DFT results

Crystal, Symmetry, System, Method, Remark, Result, observed
Ni, Fm-3m, -, DFT-LDA, -, D(E) averaged from about 0.2 eV below to about 0.2 eV above E_F 1.601 states/eV per atom; mean Fermi velocity ⟨v_F⟩ 2.940 10⁵ m/s; degree of spin polarisation around E_F -78.53 %; Hill shear modulus 114.7 GPa; Young's modulus E in the Hill approximation 301.5 GPa; elastic stiffness c11 353.5 GPa, "shear modulus 76 GPa (fcc), Young's modulus 200 GPa (fcc), C11 261.2 GPa (0 K)"
Ru2GeSi, "P4/mmm, tetragonal", "biaxially strained by +2% in the (110) plane, cell otherwise fixed", DFT (PBE), -, D(E) averaged from about 0.2 eV below to about 0.2 eV above E_F 0.188 states/eV per atom; elastic strain energy 15.87 meV per atom; average in-plane stress (tensile positive) 8.792 GPa, -
NbWGeSi3, "Amm2, orthorhombic", +3.6% isotropic strain within the (100) plane, rev-vdW-DF2, -, D(E) averaged from about 0.2 eV below to about 0.2 eV above E_F 0.291 states/eV per atom, -
Ag2Pb, "Fm-3m, cubic", -, DFT-LDA, -, D(E) averaged from about 0.2 eV below to about 0.2 eV above E_F 0.378 states/eV per atom; mean Fermi velocity ⟨v_F⟩ 10.91 10⁵ m/s, -
Cr2FeRuN, P4/mmm, "+2% biaxial strain in the (110) plane, other dimensions held", r²SCAN+rVV10, -, D(E) averaged from about 0.2 eV below to about 0.2 eV above E_F 1.180 states/eV per atom, -
MnMo3P4, "P-6m2, hexagonal", at 5 gigapascals, r2SCAN meta-GGA, -, D(E) averaged from about 0.2 eV below to about 0.2 eV above E_F 0.444 states/eV per atom; degree of spin polarisation around E_F 2.17 %; largest on-site spin moment 1.295 Bohr magnetons, -
Li2PbIn, Fm-3m, -, DFT (PBEsol), -, D(E) averaged from about 0.2 eV below to about 0.2 eV above E_F 0.335 states/eV per atom; mean Fermi velocity ⟨v_F⟩ 11.60 10⁵ m/s; directionally averaged bare plasma frequency 7.901 eV; direction-averaged ρλ 10.12 10⁻¹⁶ Ω m², -
HfTaCSn, "P3m1, trigonal", -, DFT (PBEsol), -, D(E) averaged from about 0.2 eV below to about 0.2 eV above E_F 0.649 states/eV per atom, -
Au4AgIn2Sn, "Pmm2, orthorhombic", [100] axis strained uniaxially by -0.75%, DFT (PBEsol), -, "D(E) averaged from about 0.2 eV below to about 0.2 eV above E_F 0.321 states/eV per atom; elastic strain energy 0.120 meV per atom; uniaxial stress (+ tensile, − compressive) -0.310 GPa", -
WMo, "P4/mmm, tetragonal", -, RPBE, -, D(E) averaged from about 0.2 eV below to about 0.2 eV above E_F 0.545 states/eV per atom, -
WMo3N4, P-3m1, -, PW91, -, D(E) averaged from about 0.2 eV below to about 0.2 eV above E_F 0.372 states/eV per atom, -
Y2AgGa, "P4/mmm, tetragonal", at 3 gigapascals, LAK, -, D(E) averaged from about 0.2 eV below to about 0.2 eV above E_F 0.571 states/eV per atom; mean Fermi velocity ⟨v_F⟩ 4.127 10⁵ m/s, -
AuSe, P63mc, -, r²SCAN+rVV10, -, D(E) averaged from about 0.2 eV below to about 0.2 eV above E_F 0.696 states/eV per atom, -
VReS4, "P-6m2, hexagonal", keeping the MoReS4 lattice, r²SCAN+rVV10, -, D(E) averaged from about 0.2 eV below to about 0.2 eV above E_F 0.537 states/eV per atom; degree of spin polarisation around E_F 4.45 %; largest on-site spin moment 0.842 Bohr magnetons, -
TaNb3N4, "P3m1, trigonal", at 3 gigapascals, PW91, -, D(E) averaged from about 0.2 eV below to about 0.2 eV above E_F 0.543 states/eV per atom, -
TiWSi4, "F222, orthorhombic", -, DFT-LDA, -, D(E) averaged from about 0.2 eV below to about 0.2 eV above E_F 0.333 states/eV per atom, -
Li2Si, "R-3m, rhombohedral", -, DFT (PBE), -, D(E) averaged from about 0.2 eV below to about 0.2 eV above E_F 0.184 states/eV per atom, -
CdSnS2, "P4mm, tetragonal", -, DFT (PBEsol), doubtful, D(E) averaged from about 0.2 eV below to about 0.2 eV above E_F 0.162 states/eV per atom, -
NaPt3Al, "P6/mmm, hexagonal", -, r2SCAN meta-GGA, -, D(E) averaged from about 0.2 eV below to about 0.2 eV above E_F 0.315 states/eV per atom, -
AlWMo, "I4mm, tetragonal", -, DFT (PBEsol), -, D(E) averaged from about 0.2 eV below to about 0.2 eV above E_F 0.766 states/eV per atom; mean Fermi velocity ⟨v_F⟩ 3.547 10⁵ m/s; Hill shear modulus 98.70 GPa; Young's modulus E in the Hill approximation 256.8 GPa; elastic stiffness c11 343.4 GPa; elastic stiffness c12 165.0 GPa, -
IrAgCuIn, "Pmmm, orthorhombic", -, LAK, -, D(E) averaged from about 0.2 eV below to about 0.2 eV above E_F 0.257 states/eV per atom; mean Fermi velocity ⟨v_F⟩ 7.409 10⁵ m/s, -
LuNiFeO4, R3m, -1% biaxial strain in the (0001) plane, DFT (PBE), -, D(E) averaged from about 0.2 eV below to about 0.2 eV above E_F 0.601 states/eV per atom; degree of spin polarisation around E_F -80.82 %; largest on-site spin moment 2.692 Bohr magnetons; elastic strain energy 1.670 meV per atom; average in-plane stress (tensile positive) -2.234 GPa, -
CoAuBi4, "C2/m, monoclinic", -, vdW-DF2, -, D(E) averaged from about 0.2 eV below to about 0.2 eV above E_F 0.764 states/eV per atom, -
platinum silicide (PtSi), "Pm-3m, cubic", -, DFT (PBE), -, D(E) averaged from about 0.2 eV below to about 0.2 eV above E_F 0.353 states/eV per atom; mean Fermi velocity ⟨v_F⟩ 9.181 10⁵ m/s, -
chromium gallium carbide MAX phase, -, [1-100] axis strained uniaxially by +1.5%, DFT (PBEsol), -, "D(E) averaged from about 0.2 eV below to about 0.2 eV above E_F 0.861 states/eV per atom; elastic strain energy 2.042 meV per atom; uniaxial stress (+ tensile, − compressive) 4.186 GPa", -
AgCu4Al5, "C2/m, monoclinic", -, PBE+D3(BJ), -, D(E) averaged from about 0.2 eV below to about 0.2 eV above E_F 0.210 states/eV per atom, -
CSi7, "Cm, monoclinic", -, r2SCAN meta-GGA, -, D(E) averaged from about 0.2 eV below to about 0.2 eV above E_F 0.032 states/eV per atom, -
GeSi3C6, "Cm, monoclinic", "biaxially strained by +2.4% in the (010) plane, cell otherwise fixed", DFT (PBE), -, D(E) averaged from about 0.2 eV below to about 0.2 eV above E_F 0.179 states/eV per atom; elastic strain energy 12.09 meV per atom; average in-plane stress (tensile positive) 9.197 GPa, -
Zr2CSn MAX phase, -, -, DFT (PBE), -, D(E) averaged from about 0.2 eV below to about 0.2 eV above E_F 0.403 states/eV per atom, -
EuCo2As2, I4/mmm, -, DFT (PBE), doubtful, D(E) averaged from about 0.2 eV below to about 0.2 eV above E_F 0.969 states/eV per atom; degree of spin polarisation around E_F 44.84 %, -
nitinol (TiNi), "P-6m2, hexagonal", -, WC, -, D(E) averaged from about 0.2 eV below to about 0.2 eV above E_F 1.459 states/eV per atom; mean Fermi velocity ⟨v_F⟩ 1.982 10⁵ m/s, -
Co2PtSi6, "Immm, orthorhombic", -, DFT (PBE), -, D(E) averaged from about 0.2 eV below to about 0.2 eV above E_F 0.301 states/eV per atom, -